Simulation summary

GaAl3As3Sb in P3m1, (11-20) surface, 8.2 Å film by HISS → computed smallest direct gap 2.270 eV
SrGe2P2 in R-3m, isolated sheet, N = 2 layers by BEEF-vdW → computed smallest direct gap 0.365 eV
YSeF(10-10) surface in P63/mmc, 3.5 Å thick by HSE06 hybrid DFT → computed smallest direct gap 3.033 eV
15R-ZnS by r2SCAN meta-GGA → computed smallest direct gap 2.748 eV [experiment: ZnS (sphalerite, F-43m): band gap 3.7 eV (0 K)]
LaBaNO(100) surface in Pca21, 11.1 Å thick by HSE06 hybrid DFT → computed smallest direct gap 1.397 eV
NbScO4 in C2/m by r²SCAN+rVV10 → computed smallest direct gap 4.197 eV [experiment: NbScO4 (monoclinic wolframite-type, P2/c): band gap 4.8 eV (powder, UV-vis diffuse reflectance)]
RbO4Br(100) surface in Pnma, 9.4 Å thick by r2SCAN meta-GGA → computed smallest direct gap 4.178 eV
InMgCsAs2(010) surface in C2/m, 4.4 Å thick by N12-SX → computed smallest direct gap 1.954 eV
Ga3Al2As5 in I-4m2, (100) surface, 6.0 Å film by HSE03 → computed smallest direct gap 1.156 eV [experiment: Al0.40Ga0.60As (alloy, F-43m): band gap 1.92 eV (film, 296 K, band-edge photoluminescence peak energy, composition by AES)]
GeAsSe in C2/m, isolated sheet, N = 3 layers by HISS → computed smallest direct gap 1.710 eV
BiIrS(100) surface in Pca21, 6.1 Å thick by rVV10 → computed smallest direct gap 0.306 eV
GaIn4P5(100) surface in I-4, 13.7 Å thick by HSE06 hybrid DFT → computed smallest direct gap 1.728 eV [experiment: bulk Ga0.2In0.8P (alloy, F-43m): band gap 1.54 eV (single crystal, 300 K, direct, absorption)]
HfMg2O4(010) surface in C2/m, 8.2 Å thick by HSE06 hybrid DFT → computed smallest direct gap 3.190 eV
Zn3MgO4(100) surface in I4/mmm, 6.4 Å thick by PBEsol+D3(BJ) → computed smallest direct gap 1.804 eV [experiment: Mg0.25Zn0.75O (alloy, wurtzite, P63mc): band gap 3.8 eV (film, 300 K, optical absorption)]
Ce2N2Se(10-11) surface in P-3m1, 6.1 Å thick by HSE06 hybrid DFT → computed smallest direct gap 1.517 eV
Sn2Ge3Se2Te3 in R3m, (11-20) surface, 8.3 Å film by HSE06 hybrid DFT → computed smallest direct gap 1.299 eV
Pb3Sn2S2Te3 in Cm, (010) surface, 4.4 Å film by DFT-LDA → computed smallest direct gap 1.137 eV
KHBr2(11-20) surface in P63/mmc, 7.7 Å thick by HSEsol → computed smallest direct gap 5.500 eV
YScInN3 in P4/nmm by HSE06 hybrid DFT → computed smallest direct gap 1.650 eV
Zn5S2SeTe2 in I-4m2, (100) surface, 6.1 Å film by r²SCAN+rVV10 → computed smallest direct gap 1.676 eV
IrCdRbCl6(11-20) surface in P312, 9.8 Å thick by HSE06 hybrid DFT → computed smallest direct gap 2.471 eV
RbCl2F(010) surface in Cm, 6.9 Å thick by DFT (PBEsol) → computed smallest direct gap 2.564 eV
Zn2Cd3S5, film with its surfaces parallel to the (100) planes, film thickness ~8 Å, {110}-oriented with respect to the parent cubic axes, Te in place of the outermost S by r2SCAN meta-GGA → computed smallest direct gap 1.533 eV
Ca2AsI in R-3m by GW (G₀W₀@r²SCAN) → computed smallest direct gap 3.128 eV
Cs2ThCl6 in Fm-3m, (111) surface, 18.5 Å film by HSE06 hybrid DFT → computed smallest direct gap 6.651 eV
InBiS3(001) surface in Pnma, 6.5 Å thick by GW (G₀W₀@r²SCAN) → computed smallest direct gap 3.647 eV [experiment: InBiS3 (Pnma): band gap 1.3 eV (film, 500 nm, optical absorption)]
CaO2 in Pna21 by HSE06 hybrid DFT → computed smallest direct gap 5.943 eV
Al2InAs3(010) surface in Cc, 12.3 Å thick by r²SCAN+D4 → computed smallest direct gap 1.863 eV
SiGe in C2/m by HSE06@PBE → computed smallest direct gap 1.397 eV
Zr2Sc2O7 in C2/m by DFT-LDA → computed smallest direct gap 4.353 eV
HgBr2 in P-3m1 by r²SCAN+D3(BJ) → computed smallest direct gap 2.150 eV [experiment: HgBr2 (Cmc21): band gap 3.3 eV]
Rb4CsF5(010) surface in C2/m, 6.0 Å thick by r2SCAN meta-GGA → computed smallest direct gap 4.876 eV